- Pd5Te [C2/m], (001)-oriented surface, Te termination above Pd and, on the other side, Pd termination above Pd and Pd: r2SCAN meta-GGA average surface energy 1.23 J m-2, mean surface stress (f_xx + f_yy)/2 (tension positive) 2.0 N/m
- ordered PbZr0.5Ti0.5O3 [I4mm], (110)-oriented surface, Pb2O2 termination above ZrTiO4, from the bulk band edges: r2SCAN meta-GGA electron affinity (EA) 2.4 eV
- Fe7Mo6 μ phase, V(Mo)⁰, site 6c at 0 0 0.45, Mo-rich: r2SCAN meta-GGA energy of formation with atoms fixed at their unrelaxed positions 2.61 eV, total moment difference (final − initial) 2.2 μ_B
- CuP2Se [Pbca], I(Se), in the growth that favours it most: r²SCAN+rVV10 with HSE06 band edges defect formation energy E^f for a mid-gap Fermi level 1.68 eV
- Nb2BaO6 [Pbam], self-trapped electron: r2SCAN meta-GGA stabilisation energy of the self-trapped state 0.20 eV, energy level below the conduction band minimum 0.98 eV, lattice distortion energy 0.78 eV
- Ca4SrP8 [C2/m], C(P), site 4i at 0.45 0 0.34: r²SCAN with HSE06 band edges transition level ε(0/1-) measured from the VBM 0.71 eV, transition level ε(0/1-) measured down from the CBM 1.16 eV
- AgBaTeF [P4/nmm], (102)-oriented surface, AgF termination above Te, from the bulk band edges: HSE06 hybrid DFT VBM depth below vacuum 4.4 eV
- Bi2Fe3AlO9 [Pbam], random alloy: r²SCAN+U V/N 13 Å³ per atom
- TaVO4 [C2/m], (001) surface, ending in 2 O over VO, from the bulk band edges: HSE06 hybrid DFT electron affinity (EA) 3.0 eV
- zinc-blende ZnSe [F-43m], vacancy of Zn next to a vacancy of Zn: r2SCAN meta-GGA (remark: v_Zn–v_Zn(0) can rearrange into a lower defect; the host may rearrange around v_Zn–v_Zn(0); v_Zn–v_Zn can rearrange into a lower defect) transition level ε(0/2-) measured from the VBM 0.53 eV
- NiO [Fm-3m]: r²SCAN+U V/N 9 Å³ per atom; vs observed: volume = 9.12 Å³/atom (diffraction)
- HfO2 [Pca2_1], B(O), site 4a at 0.13 0.43 0.36, in the growth that favours it most: r²SCAN with HSE06 band edges (remark: further charges may be stable) ΔE_f(q = -3) with the Fermi energy at the VBM 18.47 eV
- Nb2MoO8 [P1], Mo vacancy: r²SCAN with HSE06 band edges transition level ε(2+/1+) measured from the VBM 0.38 eV, transition level ε(2+/1+) measured down from the CBM 2.91 eV, transition level ε(1-/2-) measured from the VBM 1.74 eV, transition level ε(1-/2-) measured down from the CBM 1.56 eV, transition level ε(2-/6-) measured from the VBM 2.60 eV, transition level ε(2-/6-) measured down from the CBM 0.69 eV
- AuYS2 [R-3m], V(Y): r²SCAN+rVV10 with HSE06 band edges (remark: further charges may be stable) emission linewidth at room temperature for electron capture by the -2 charge state 0.39 eV
- Rb2In2Te6O16 [P-1], N(O), site 2i at 0.23 0.57 0.73, in the growth that favours it most: r²SCAN with HSE06 band edges defect formation energy E^f for a mid-gap Fermi level 3.15 eV
- VO12S3 [P-1], (01-1)-oriented surface, O termination above 2 O, S, O, VO, O, O, O and S, from the bulk band edges: HSE06 hybrid DFT electron affinity (EA) 9.3 eV
- ordered Cd0.25Zn0.75Se [P-43m], (110)-oriented surface, CdZnSe2 termination above Se and, on the other side, Se termination above 2 Zn: r2SCAN meta-GGA average surface energy 0.39 J m-2, mean surface stress (f_xx + f_yy)/2 (tension positive) 0.3 N/m
- Zn4MgY3 [R-3m], (10-11)-oriented surface, a half layer of Zn termination above Mg and, on the other side, a half layer of Zn termination above Y, Zn, Y, Zn and Y: r2SCAN meta-GGA average surface energy 1.31 J m-2, mean surface stress (f_xx + f_yy)/2 (tension positive) 0.8 N/m
- epsilon-Fe2N [P-31m], (10-10) surface, ending in half a plane of Fe2N over Fe2N and Fe2N: r2SCAN meta-GGA vacuum work function 4.0 eV
- zinc-blende InP, Ag diffusing interstitially, q=+1: HSE06 hybrid DFT three-dimensional diffusion barrier 0.48 eV
- NbScO4 [Pnc2], Cl(O), site 4c at 0.19 0.21 0.29: r²SCAN with HSE06 band edges (remark: further charges may be stable) emission FWHM at room temperature for hole capture in charge state 0 0.63 eV
- chalcopyrite SnMgSb2, Sn(Sb): r²SCAN+rVV10 with HSE06 band edges transition level ε(0/1-) measured from the VBM 0.39 eV, transition level ε(0/1-) measured down from the CBM 0.64 eV
- rutile SnO2 [P42/mnm], Ca on Sn's site: r²SCAN with HSE06 band edges no. of unpaired electrons for defect charge -1 1, no. of unpaired electrons for defect charge -2 0.00
- IrMn3 [P6_3/mmc], (10-10)-oriented surface, 2 Mn termination above MnIr: r2SCAN meta-GGA magnetization integrated within the sphere around each topmost Mn atom 4.00 μ_B
- GaSeCl [Pmn21]: r²SCAN+rVV10 centre-to-centre layer separation in the crystal 7.46 Å, shortest interatomic distance between layers 3.62 Å
- rock-salt BaSe [Fm-3m], V(Se): HSE06 hybrid DFT (remark: further charges may be stable) transition level ε(2+/1+) measured from the VBM 1.59 eV, transition level ε(2+/1+) measured down from the CBM 1.22 eV, transition level ε(1+/0) measured from the VBM 2.71 eV, transition level ε(1+/0) measured down from the CBM 0.10 eV
- Al4CO4 [Cmc2_1], V(O), site 4a at 0 0.2 0.84: DD-RSH-CAM transition level ε(2+/1+) measured from the VBM 2.98 eV, transition level ε(2+/1+) measured down from the CBM 3.73 eV, transition level ε(1+/0) measured from the VBM 3.26 eV, transition level ε(1+/0) measured down from the CBM 3.46 eV, transition level ε(0/1-) measured from the VBM 6.23 eV, transition level ε(0/1-) measured down from the CBM 0.49 eV
- MoBaOF4 [Pbcm], (001)-oriented surface, O termination above F, from the bulk band edges: r²SCAN+U electron affinity (EA) 4.9 eV
- CoSrP [P4/nmm], (001)-oriented surface, Sr termination above P: r²SCAN+rVV10 vacuum work function 3.2 eV
- Sc2BaSi3O10 [P2_1/m], Al(Si), site 2e at 0.43 0.25 0.01: r²SCAN with HSE06 band edges (remark: further charges may be stable) transition level ε(0/1-) measured from the VBM 1.30 eV, transition level ε(0/1-) measured down from the CBM 5.54 eV
- melilite-type Be2LiNa2F7, (110)-oriented surface, BeF termination above 2 F, from the bulk band edges: HSE06 hybrid DFT electron affinity (EA) 0.3 eV
- rhombohedral YOF, Ru diffusing interstitially, q=+1, unpaired electrons: 1: HSE06 hybrid DFT (remark: The lowest form's or the saddle's largest moves, in the smaller cell and then in HSE06, add up to over 0.8 Å, so HSE06's value is less sure) E_mig within the (0 0 1) plane 3.25 eV